First-principles data

LuGaTe2 (Fd-3m, #227)
functional: r2SCAN
formation energy: -1.0 eV/atom

SrCd2Sb2 (P-3m1, #164)
functional: r2SCAN+rVV10
formation energy: -0.6 eV/atom

ZnWO2Cl4 (Cm, #8)
functional: optB86b-vdW
formation energy: -1.6 eV/atom

Heusler LaAu2In (Fm-3m, #225)
functional: r2SCAN
formation energy: -0.8 eV/atom

Ra2TiO4 (P21/c, #14)
functional: HSE06
formation energy: -3.0 eV/atom

LiMgAlSe3 (Cm, #8)
functional: HSE06
formation energy: -1.3 eV/atom

SrAu4Zn2 (I4/mmm, #139)
functional: r2SCAN+rVV10
formation energy: -0.5 eV/atom

Ba2SnTeO6 (Fm-3m, #225)
functional: r2SCAN+rVV10
formation energy: -2.2 eV/atom

Pt3In7 (Im-3m, #229)
functional: r2SCAN
formation energy: -0.5 eV/atom

In3PbBi (I4mm, #107)
functional: r2SCAN
formation energy: 0.2 eV/atom

LiGe2Cl3 (P-3m1)
functional: r2SCAN+D4
formation energy: -1.1 eV/atom

MgWP2 (P63/mmc)
functional: r2SCAN
formation energy: -0.5 eV/atom

CaCo2Si2 (I4/mmm, #139)
functional: r2SCAN+rVV10
formation energy: -0.6 eV/atom

SrMg2Pd2 (Pnma)
functional: r2SCAN
formation energy: -0.6 eV/atom

Cs2KGeF7 (P4/mbm)
functional: r2SCAN
formation energy: -3.0 eV/atom

OsSe2 (Pnnm)
functional: r2SCAN
formation energy: -0.3 eV/atom
measured: OsSe2 (Pa-3): formation enthalpy -136 kJ/mol (powder, 298 K, torsion effusion decomposition pressures)

Ni3Cd2S2 (R-3m, #166)
functional: PBEsol
formation energy: -0.4 eV/atom

CsNbB2O6 (Pmn21)
functional: r2SCAN
formation energy: -2.7 eV/atom

Sr4NiPdCu2 (Pmma, #51)
functional: r2SCAN
formation energy: -0.2 eV/atom

NaLiHg2As2 (P-3m1, #164)
functional: r2SCAN
formation energy: -0.3 eV/atom

Na(NH3)I (P21/m, #11)
functional: r2SCAN+rVV10
formation energy: -0.7 eV/atom

RbBF4 (P213), no spin
functional: r2SCAN
formation energy: -3.2 eV/atom
measured: RbBF4 (Pnma): formation enthalpy -1880 kJ/mol

lithium hexafluoroniobate (LiNbF6) (R-3, #148)
functional: r2SCAN
formation energy: -3.4 eV/atom

Zr2HIBr5 (Amm2, #38)
functional: optB86b-vdW
formation energy: -1.2 eV/atom

Sr2Cd2Zn (Immm)
functional: r2SCAN
formation energy: -0.3 eV/atom

La2Co2I (P63/mmc, #194)
functional: r2SCAN+rVV10
formation energy: -0.6 eV/atom

BaScPt2Bi2 (P3m1, #156)
functional: r2SCAN+rVV10
formation energy: -0.9 eV/atom

Lu4MgNi (F-43m)
functional: r2SCAN
formation energy: -0.2 eV/atom

Zr5NiBi3 (P63/mcm, #193)
functional: r2SCAN+rVV10
formation energy: -0.5 eV/atom

KLu2Au3 (P4/mmm, #123)
functional: r2SCAN
formation energy: -0.7 eV/atom

NaLaZr2O6 (Pmc21, #26)
functional: r2SCAN
formation energy: -3.5 eV/atom

La3Pd4Si4 (Immm, #71)
functional: r2SCAN
formation energy: -1.0 eV/atom